Simulation summary

compound  symmetry  method  result  lab value
demicheleite-(Cl) (BiSCl)  Pnma  r²SCAN  unit-cell parameter a 7.812 Å; b-axis lattice constant 4.000 Å; c 10.463 Å  a = 7.75, b = 3.994, c = 9.976 Å (powder X-ray diffraction, on the paper's own axes)
rutile-type MnF$_{2}$  -  GGA-PBEsol  unit-cell parameter a 4.857 Å; c 3.275 Å  a = 4.873, c = 3.31 Å (tetragonal, distorted rutile)